Simulation summary

- Li6O2ClBr (P4/mmm): LDA bulk modulus 61 GPa
- As1 Ga4 P2 Sb1 (#38): r2SCAN bulk modulus 72 GPa
- As2 Ba2 Pb1 (#36): MACE-MPA-0 (machine-learned potential) bulk modulus 31 GPa
- In3Te2S (P-3m1): MACE-MPA-0 (machine-learned potential) bulk modulus 32 GPa
- Al4 S1 Se2 Te1 (#156): MACE-MPA-0+D3(BJ) (machine-learned potential) bulk modulus 25 GPa
- Al2 Ga3 In1 P6 (#115): GFN1-xTB (tight binding) bulk modulus 72 GPa
- O6 Pb1 Sr2 Ti1 (#123): PBEsol bulk modulus 152 GPa
- rock-salt LaTe (Fm-3m): PBE bulk modulus 55 GPa [observed: bulk modulus 60.6 GPa]
- N3 Nb1 Ti1 V1 (#187), P$\bar{6}$m2 ordering, 14% unlike pairs: PET-OMat-S (machine-learned potential) bulk modulus 300 GPa
- Pt (#225): RPBE bulk modulus 232 GPa [observed: bulk modulus 288.4 GPa (extrapolated to 0 K)]
- Al4 Ga4 N7 Sb1 (#8): PET-OMat-S (machine-learned potential) bulk modulus 111 GPa
- Ba2 O3 (#109): PBE bulk modulus 55 GPa
- BAlAs2 (P-4m2): LDA bulk modulus 97 GPa
- O9 Pb2 Sn1 Ti3 (#164): PBEsol bulk modulus 191 GPa
- PtCd2 (Fm-3m): PET-OMat-S (machine-learned potential) bulk modulus 82 GPa
- Co1 Mn1 Pt6 (#123): PET-OMat-S (machine-learned potential) bulk modulus 202 GPa